Simulation summary

PBEsol run on Au8Zn2Tl (C2/m) finished: density of states within about 0.4 eV of the Fermi level = 0.276 states/eV per atom
PBEsol run on ordered In0.5Al0.5As0.5Sb0.5 (Pmmn) finished: formation energy = 0.00 eV per atom
LDA (VWN) run on RuTi7 (I4/mmm) finished: density of states within about 0.2 eV of the Fermi level = 1.770 states/eV per atom
PBEsol run on Y2Pt4InGa (P-3m1) finished: density of states within about 0.2 eV of the Fermi level = 0.512 states/eV per atom
PBEsol run on 4H-germanium carbide, -1.5% uniaxial deformation along [0001] finished: volume = 11.7 Å³ per atom
sX-LDA run on chalcopyrite CdSnAs2 (I-42d), +1.5% biaxial strain in the (001) plane finished: energy relative to the unstrained cell = 3.061 meV/atom, mean in-plane stress, positive in tension = 1.208 GPa
PBEsol run on CuNiRu (Imm2), at p = 7.5 GPa finished: volume = 11.5 Å³ per atom
MACE-MPA-0 (machine-learned potential) run on Pb3Sn2ZnTe6 (C2/m) finished: lowest optical phonon at the zone centre (negative if imaginary) = -73.22 cm⁻¹
PET-MAD-S 1.6 (machine-learned potential) run on CaSiCl6 (R-3) finished: elastic constant C44 = 24.46 GPa, Poisson's ratio (Hill average) = 0.247, longitudinal speed of sound in a polycrystal = 4.566 km/s, transverse speed of sound in a polycrystal = 2.647 km/s, elastic Debye temperature = 304.8 K
MACE-MPA-0 (machine-learned potential) run on NiCu3V12 (I4/mmm) finished: formation energy = 0.04 eV per atom
vdW-DF2 run on VHf2S6 (R-3), at p = 2 GPa finished: spin polarisation near the Fermi level = 93.98 %, largest spin moment on one atom = 1.206 μB
HSE06+D3(BJ) run on TaZrSe2Te2 (P-3m1), at p = 2 GPa finished: density of states within about 0.2 eV of the Fermi level = 0.370 states/eV per atom
PBEsol run on ZnBiSbO (P4/nmm) finished: formation energy = -0.50 eV per atom
LDA run on lanthanum fluorosulfide (LaSF) (P4/nmm), +1% biaxial (001) strain at constant perpendicular cell length finished: calculated band gap = 1.22 eV [measured: unstrained LaSF (tetragonal, PbFCl type, P4/nmm): optical gap 3.0 eV (diffuse reflectance)]
r2SCAN run on AgCo7Ta4 (R-3m), -2% uniaxial deformation along [1-100] finished: lattice constant c = 24.85 Å, density = 12.87 g/cm³, mean distance to the nearest neighbour = 2.490 Å, shortest distance from Co to its first shell of neighbours = 2.334 Å, longest distance from Co to its first shell of neighbours = 2.552 Å, mean transverse strain = 0.728 %
r2SCAN+rVV10 run on ordered Ge0.5Sn0.5Se0.5Te0.5 (P6_3mc) finished: volume = 34.3 Å³ per atom
rev-vdW-DF2 run on SnZrS2Se2 (P3m1), -1.2% biaxial strain parallel to (0001) finished: mean electron effective mass = 0.40 electron masses
r2SCAN run on Al4Pt2Ti (R-3m), +1.5% biaxial (11-20) strain at constant perpendicular cell length finished: mean distance to the nearest neighbour = 2.572 Å, shortest distance from Ti to its first shell of neighbours = 2.744 Å, longest distance from Ti to its first shell of neighbours = 3.039 Å
LDA run on Zn4AlGaO7 (P63/mmc) finished: calculated band gap = 1.23 eV
LAK run on SnZr2S3Se3 (P3m1) (remark: doubtful: it includes the strain energy of another functional's geometry) finished: formation energy = -1.21 eV per atom
PBEsol run on Li3Au4 (Immm) finished: elastic Debye temperature = 218.4 K
rev-vdW-DF2 run on ordered NiSe1.5S0.5 (C2/m), C2/m configuration, 33% heteroatomic pairs finished: volume = 17.3 Å³ per atom
HSE06 run on boron nitride (BN) (P-6m2) (remark: doubtful) finished: hole mass (harmonic mean over directions) = 0.893 m_e
r2SCAN run on Cs2SiH6 (Fm-3m) finished: Poisson's ratio (Hill average) = 0.292, longitudinal speed of sound in a polycrystal = 3.038 km/s, transverse speed of sound in a polycrystal = 1.647 km/s, elastic Debye temperature = 212.0 K
WC run on Fe6AlGe (P-6m2), no spin (remark: doubtful: it includes the strain energy of another functional's geometry) finished: energy relative to the ferromagnetic start = 239.5 meV per Fe atom
PBEsol run on Pb2Ca (R-3m) finished: volume = 32.9 Å³ per atom
PBEsol run on AsCu3 (Pm-3m) finished: volume = 12.7 Å³ per atom [measured: AsCu3 (P-3c1): volume 13.48 Å³/atom (diffraction)]
GW (G₀W₀@PBE) run on PbSrPBr (Pmm2) finished: calculated smallest direct gap = 2.000 eV, median energy of the optical transitions = 4.830 eV
PBEsol run on fcc zirconium finished: transverse speed of sound in a polycrystal = 2.150 km/s, elastic Debye temperature = 256.1 K [measured: Zr (P63/mmc): transverse speed of sound 2.22 km/s; Zr (phase not stated): Debye temperature 291 K (low temperature limit)]
AM05 run on BiNiNb2 (P2_1/m), -0.5% biaxial strain parallel to (010) finished: density of states within about 0.2 eV of the Fermi level = 0.852 states/eV per atom
HSE12s run on Ba3LaAg4 (P4/mmm) finished: density of states within about 0.2 eV of the Fermi level = 0.784 states/eV per atom
MGGAC run on 6H-barium ruthenate finished: density of states within about 0.4 eV of the Fermi level = 0.651 states/eV per atom